Simulation summary

[HSEsol] Be₈Si₈Sb₁₅P (space group C2, #5): theoretical band gap = 0.8 eV
[HSE06 with spin-orbit coupling] PbZrO₄ (space group P2/c, #13): theoretical band gap = 3.3 eV
[r²SCAN] K2BaBi3O9 (space group P-3m1): theoretical band gap = 0.0 eV
[r²SCAN] NiPd₄Al (space group Cmmm, #65): theoretical band gap = 0.0 eV
[G0W0 with spin-orbit coupling] MgHfN₂ (space group R3̄m, #166): theoretical band gap = 2.3 eV
[HSE] Ca₄Sb₂S (space group I4̄2d, #122): theoretical band gap = 1.7 eV
[HSE] La₂OS₂ (space group P2₁/c, #14): theoretical band gap = 3.3 eV
[DD-r2SCANH with spin-orbit coupling] Sr2LaBiO6 (space group P21/c): theoretical band gap = 4.4 eV
[evGW0] BaCaTe₄ (space group P4/nbm, #125): theoretical band gap = 1.4 eV
[HSE] ZnBeO₂ (space group I4̄2d, #122): theoretical band gap = 4.6 eV
[HSE] BaTeO₃ (barium tellurite) (space group P2₁/m, #11): theoretical band gap = 3.9 eV; vs measured: band gap 3.7 eV (powder, diffuse reflectance)
[HSE] AlSnO₃ (space group P3̄1m, #162): theoretical band gap = 3.5 eV
[G0W0 with spin-orbit coupling] BaP3 (space group C2/m): theoretical band gap = 1.4 eV
[HSE] SrCuSeF (space group P4/nmm, #129): theoretical band gap = 2.5 eV; vs measured: SrCuSeF (P4/nmm): optical gap 2.8 eV (at an unstated temperature, by optical transmission, on a film)
[r2SCAN+rVV10] NiV₂O₆ (nickel metavanadate) (space group P1̄, #2): theoretical band gap = 1.6 eV
[HSE] OsSn (space group P213): theoretical band gap = 0.6 eV